DFT results

[PET-OMAD-S (machine-learned potential)] LiNiAl2 [Fm-3m] (remark: without LO-TO splitting): highest optical phonon frequency at Γ = 470 1/cm
[MACE-MPA-0 (machine-learned potential)] Fe2Co3PdNi2 [Pmm2] (remark: without LO-TO splitting): highest optical phonon frequency at Γ = 235 1/cm
[GFN1-xTB (tight binding)] NbWS4 [P-6m2], +1% biaxial strain in the (0001) plane, other dimensions held (remark: without LO-TO splitting): highest optical phonon frequency at Γ = 428 1/cm
[MACE-MPA-0 (machine-learned potential)] Li2TeO3 [Cc] (remark: without LO-TO splitting): highest optical phonon frequency at Γ = 678 1/cm
[PBEsol] NaCuSe [P4/nmm], under uniaxial strain of +2% in the [110] direction (remark: without LO-TO splitting): highest optical phonon frequency at Γ = 197 1/cm
[Tersoff (force field)] 4H-Ge [P6_3/mmc], (10-10) in-plane biaxial strain of +3%, no out-of-plane cell relaxation (remark: without LO-TO splitting): highest optical phonon frequency at Γ = 313 1/cm [measured: unstrained Ge (diamond cubic, Fd-3m): highest zone-centre phonon 300.5 cm⁻¹ (300 K, micro-Raman spectroscopy)]
[MACE-MPA-0 (machine-learned potential)] ZrNiSi2 [P4/mmm] (remark: without LO-TO splitting): highest optical phonon frequency at Γ = 309 1/cm
[LDA] MoSSe [P-6m2], under uniaxial strain of -0.8% in the [1-100] direction (remark: without LO-TO splitting): highest optical phonon frequency at Γ = 465 1/cm [measured: MoSSe (P3m1): highest zone-centre phonon 442 cm⁻¹ (film, 1 layer, 10 K, Raman)]